HSE06 predicts that Cu₃VTe₂S₂ in Cmm2, no. 35 has a calculated smallest direct band-gap energy Eg,dir of 1.59 eV.
HSE06 predicts that zircon-type LuAsO₄ has a calculated smallest direct band-gap energy Eg,dir of 6.02 eV.
HSE06 predicts that orthorhombic CaZrO₃ in Pnma, no. 62 has a calculated smallest direct band-gap energy Eg,dir of 5.68 eV and a density of 4.63 g/cm3. In experiments on it, the density is 4.621 g/cm³ (perovskite type, X-ray cell volume).
r2SCAN+rVV10 gives TiO2 in P-31m a calculated smallest direct band-gap energy Eg,dir of 2.42 eV. Experiment gives TiO2 (anatase, I41/amd) a smallest direct gap of 3.98 eV (experiment quoted from earlier work).